Task: estimate the hybrid DFT (HSE06) result for AgCuHgSiSe4 (space group I-4).
Answer: cell volume per atom 24.3 Å³/atom

Task: estimate the optB88-vdW result for ZnSe (space group R3m).
Answer: cell volume per atom 23.3 Å³/atom
Experimentally, ZnSe (F-43m) has a volume of 22.76 Å³/atom (diffraction).

Q: What does DFT (PBEsol) give for RbCo3O6 (space group C2/m)?
A: The cell volume per atom is 13.3 Å³/atom.

Q: What does GFN1-xTB (tight binding) give for Nb2Pt2S6TeSe (space group Cm)?
A: The cell volume per atom is 16.8 Å³/atom.

Task: estimate the SevenNet-0+D3(BJ) (machine-learned potential) result for ScAl3P4S12Se4 (space group P1).
Answer: cell volume per atom 22.4 Å³/atom

Q: What does PET-OMat-S (machine-learned potential) give for Ti6MoWFe4 (space group I4/mmm)?
A: The cell volume per atom is 14.0 Å³/atom.

Q: What does DFT (r2SCAN) give for W2CoIr (space group Pmma) (-1.5% biaxial strain in the (010) plane)?
A: The cell volume per atom is 13.7 Å³/atom.

Q: What does DFT (PBEsol) give for Mg2PdGaO6 (space group R3)?
A: The cell volume per atom is 10.2 Å³/atom.

Q: What does DFT (r2SCAN) give for InGa6P3As4 (space group R3m) (biaxial ε∥ = +3%, (0001) plane)?
A: The cell volume per atom is 23.5 Å³/atom.

Q: What does DFT (PBEsol) give for Ti3VO8 (space group C222)?
A: The cell volume per atom is 11.2 Å³/atom.

Task: estimate the PET-OMat-S (machine-learned potential) result for PtInGa (space group P4/nmm).
Answer: cell volume per atom 20.3 Å³/atom

Q: What does PET-OMat-S (machine-learned potential) give for Cr3NiP4 (space group Cc)?
A: The cell volume per atom is 12.4 Å³/atom.

Task: estimate the rev-vdW-DF2 result for W3TaS2Se4Te2 (space group P3m1).
Answer: cell volume per atom 21.4 Å³/atom

Q: What does PET-MAD-S 1.6+D3(BJ) (machine-learned potential) give for CuC2N3 (space group Cmcm)?
A: The cell volume per atom is 13.1 Å³/atom.

Q: What does DFT (PBEsol) give for rock-salt LuBi (space group Fm-3m)?
A: The cell volume per atom is 28.8 Å³/atom.

Q: What does r²SCAN+rVV10 give for MnAl2TiO6 (space group R3) (-1% biaxial strain in the (0001) plane) (remark: not the ground state)?
A: The cell volume per atom is 9.3 Å³/atom.

Q: What does DFT (PBEsol) give for LuNi4Ga2Al (space group R-3m) (biaxial ε∥ = -0.5%, (10-10) plane)?
A: The cell volume per atom is 13.4 Å³/atom.

Task: estimate the DFT (r2SCAN) result for Lu2NO (space group R-3m).
Answer: cell volume per atom 13.1 Å³/atom

Task: estimate the MACE-MPA-0 (machine-learned potential) result for BaCo3Cu2 (space group P6/mmm).
Answer: cell volume per atom 16.1 Å³/atom

Task: estimate the DFT (r2SCAN) result for BaSrTi2O6 (space group Pmm2).
Answer: cell volume per atom 12.4 Å³/atom

Q: What does DFT (r2SCAN) give for alpha-Al?
A: The cell volume per atom is 15.9 Å³/atom.
As measured, it has a volume of 16.60 Å³/atom (diffraction).

Q: What does DFT (PBEsol) give for La2CuN3 (space group Immm)?
A: The cell volume per atom is 14.6 Å³/atom.

Q: What does vdW-DF2 give for Ta2Pt2GeSi (space group Pmc21)?
A: The cell volume per atom is 17.2 Å³/atom.

Q: What does SCAN+rVV10 give for Hf3IrAu2Al3 (space group P-62m) (at 12 GPa)?
A: The cell volume per atom is 16.2 Å³/atom.